HSE run on Zr5Si3N (P-31m), neutral N vacancy (VN), 54-atom host supercell finished: DOS near E_F (about ±0.4 eV) = 0.356 states/eV per atom
HSE run on tetragonal MoO2, (101)-oriented surface, thickness t = 10.4 Å finished: calculated band-gap energy = 0.00 eV
r²SCAN run on NbRuCu4 intermetallic (F-43m) finished: formation enthalpy = -0.03 eV per atom
HSE run on BaCuSeF (P4/nmm) finished: calculated band-gap energy = 2.60 eV [experiment: band gap 3.0 eV (optical measurement)]
MACE-MPA-0 (machine-learned potential) run on Sc3CuO (scandium copper oxide) (Cmcm), (110)-oriented surface, thickness t = 9.4 Å finished: surface energy σ = 1.35 J m-2
HSE06+D3(BJ) run on HfSnSSe3 (P1), Se-site Sb (SbSe) (site 2 of 3), 1-in-18 replacement finished: calculated largest E_g near the Fermi energy = 0.316 eV, calculated ε(lowest unoccupied) − ε(highest occupied) = 0.000 eV
HSE run on Ag3Zn2F8 (silver zinc fluoride) (C2/m), (110)-oriented surface, thickness t = 11.1 Å finished: calculated band-gap energy = 0.19 eV
DFT-LDA run on Sc4GaC2Bi (P-6m2) finished: DOS near E_F (about ±0.2 eV) = 0.377 states/eV per atom
GGA-PBEsol run on RuInO4 (P2/c), (001) surface, 10.4 Å film (remark: not the ground state) finished: magnetic moment per atom = 0.15 Bohr magnetons per atom
r²SCAN run on CoNi3Cu2 (P3m1) finished: formation enthalpy = 0.01 eV per atom
mBEEF run on HfCo2B2 (hafnium cobalt boride) (I4/mmm), (100)-oriented surface, thickness t = 3.4 Å finished: workfunction = 4.26 eV
HSE run on PtPdAgAl intermetallic (P4mm), Al-site Ge (GeAl), 1-in-8 replacement finished: DOS near E_F (about ±0.4 eV) = 0.228 states/eV per atom
AM05 run on Hg4Mg8Te7SSe4 (P3m1) (remark: doubtful: it includes the strain energy of another functional's geometry) finished: mixing energy relative to HgMg2S2Se and HgMg2Te2Se in the P3m1 structure = 1.209 meV per atom
PET-MAD-S 1.6 (machine-learned potential) run on Pd7CuP2 (I4/mmm) (remark: without LO-TO splitting) finished: highest phonon wavenumber at q = 0 (without LO–TO splitting) = 329 cm⁻¹
HSE run on beta-As2Te3, Te-site Pt (PtTe) (3-fold site), 1-in-21 replacement finished: calculated largest E_g near the Fermi energy = 0.418 eV, calculated ε(lowest unoccupied) − ε(highest occupied) = 0.418 eV [experiment: undoped As2Te3 (amorphous): optical gap 0.83 eV (298 K, Tauc gap)]
r²SCAN run on Na2TlAs (sodium thallium arsenide) (P2_1/m), (010)-oriented surface, thickness t = 9.1 Å finished: VBM depth below vacuum = 3.34 eV